Computed values

GGA-PBEsol gives α-HGaO2 in Pnma a V/N of 8.2 Å³ per atom. In experiments on HGaO2 (Pnma), the volume is 8.21 Å³/atom (303 K, diffraction).